compound & space group & case & theory & remark & result & experimental value \\
\hline
SbF3 & Ama2 & - & revPBE+D3 & - & heat of formation -2.23 eV atom⁻¹ & formation enthalpy -915.5 kJ/mol, or -2.372 eV/atom (orthorhombic, 298 K) \\
NaO5V2 & Pmmn & - & BLYP & - & cell length a 3.617 angstrom; cell length b 11.495 angstrom; lattice parameter c 5.202 angstrom & a = 11.316, b = 3.611, c = 4.797 Å (alpha' high-temperature orthorhombic, 300 K, X-ray diffraction, on the paper's own axes) \\
celestine (SrSO4) & Pnma & - & PBE0 & - & high-frequency dielectric constant ε∞ 2.58 & - \\
B33 NiZr & Cmcm & - & MACE-MPA-0 (a learned potential that was trained on PBE), at its own relaxed structure and not DFT's & - & V/N 16.8 Å³ per atom & volume 16.65 Å³/atom (diffraction) \\
SSeZr & P3m1 & structure from r2SCAN with the rVV10 vdW correction & HSE06 with spin-orbit coupling & - & computed energy gap 1.19 eV & SSeZr (P-3m1): band gap 1.46 eV (single crystal, n-type, approximate) \\
B3Cd4LuO10 & Cm & based on the r2SCAN crystal structure & DD-r2SCANH with spin-orbit coupling & - & computed minimum direct band gap 5.22 eV & - \\
half-Heusler NiSbY & - & - & DFT (LDA) & - & V/N 20.0 Å³ per atom & volume 20.96 Å³/atom (diffraction) \\
rock-salt NV & - & - & BEEF-vdW, with its ensemble's spread & - & heat of formation -0.89 eV atom⁻¹ & formation enthalpy -218 kJ/mol, or -1.13 eV/atom (face centred cubic) \\
marcasite-type RuAs2 & Pnnm & on the r2SCAN structure & LC-ωPBE & - & computed minimum direct band gap 5.76 eV & - \\
Rh2Si & Pnma & - & r2SCAN+D3 & - & heat of formation -0.78 eV atom⁻¹ & - \\
BaO11V6 & P63/mmc & - & DFT-HSE06 & - & computed minimum direct band gap 1.74 eV & - \\
CdI2-type FeI2 & - & - & vdW-DF-cx & - & heat of formation -0.07 eV atom⁻¹ & formation enthalpy -113 kJ/mol (298 K) \\
chalcopyrite As2GeZn & I-42d & based on the r2SCAN crystal structure & B3LYP & - & computed energy gap 1.16 eV & band gap 1.15 eV \\
zinc-blende CdTe & F-43m & - & RPBE & without LO-TO splitting & highest Γ-point phonon frequency 121 1/cm & highest zone-centre phonon 141 cm⁻¹ (Raman scattering) \\
Mo4O15Y2 & P21/c & - & revPBE+D3 & D3 may have made this false & heat of formation -2.35 eV atom⁻¹ & - \\
GdFeO3-type BaS3Zr & - & structure from r2SCAN with the rVV10 vdW correction & evGW0 & - & computed minimum direct band gap 2.20 eV & band gap 1.7 eV (distorted perovskite, powder, photoluminescence and diffuse reflectance) \\
rock-salt CsF & - & based on the r2SCAN crystal structure & RPA & - & heat of formation -2.85 eV atom⁻¹ & formation enthalpy -133 kcal/mol (298 K) \\
CsTe3TmZn & Cmcm & - & PBE0 & - & V/N 36.5 Å³ per atom & volume 34.86 Å³/atom (153 K, diffraction) \\
CeRhAs & Pnma & - & optB88-vdW & - & local spin moment on Ce 0.00 μ_B & - \\
L12 IrMn3 & Pm-3m & - & r2SCAN0 & - & heat of formation -0.35 eV atom⁻¹ & - \\
Bi3FeMo2O12 & C2/c & - & BLYP & - & heat of formation -1.71 eV atom⁻¹ & - \\
ThSi2-type BaGe2 & I41/amd & - & DFT-PBEsol & - & heat of formation -0.57 eV atom⁻¹ & - \\
LaO4P & P21/c & based on the r2SCAN crystal structure & DD-RSH-CAM with spin-orbit coupling & - & computed minimum direct band gap 9.65 eV & band gap 8.7 eV \\
beta′-AlNi2Ti & - & - & OFR2 & - & cell length a 5.832 angstrom & a = 5.895 Å (Heusler, fully ordered, Guinier X-ray powder diffraction) \\
GdAlO3 perovskite & Pnma & - & r2SCANh & - & cell length a 5.298 angstrom; cell length b 7.429 angstrom; lattice parameter c 5.236 angstrom & a = 5.305, b = 7.449, c = 5.254 Å (295 K, diffraction, on the paper's own axes) \\
CdEuGeSe4 & Ama2 & - & r2SCAN+D3 & in its own antiferromagnetic order & net magnetization 0.00 Bohr magnetons per atom & - \\
α-Mg & - & - & r2SCAN-L & without LO-TO splitting & highest Γ-point phonon frequency 263 1/cm & highest zone-centre phonon 7.23 THz (hcp, 290 K, Γ3+ mode, from force-constant fit to measured phonon data) \\
Cs2TeI6 & Fm-3m & - & optB86b-vdW & - & heat of formation -0.86 eV atom⁻¹ & - \\
CoGa2O4 & Imma & - & rev-vdW-DF2 & - & cell length a 5.742 angstrom; cell length b 5.986 angstrom; lattice parameter c 8.465 angstrom & - \\
FePS3 & C2/m & - & PBE0 & - & cell length a 5.962 angstrom; cell length b 10.355 angstrom; lattice parameter c 7.552 angstrom; β 105.51 ° & a = 5.947, b = 10.3, c = 6.722 Å (monoclinic C2/m layered, diffraction, on the paper's own axes) \\
zinc-blende InAs & F-43m & - & SCAN & - & C33 82.1 GPa; C44 38.1 GPa; C66 38.1 GPa & C44 39.59 GPa (single crystal, 293 K) \\
hcp Cd & P63/mmc & - & AM05, Reuss's bound, as under hydrostatic pressure & - & compression modulus 47 GPa & bulk modulus 46.7 GPa (300 K) \\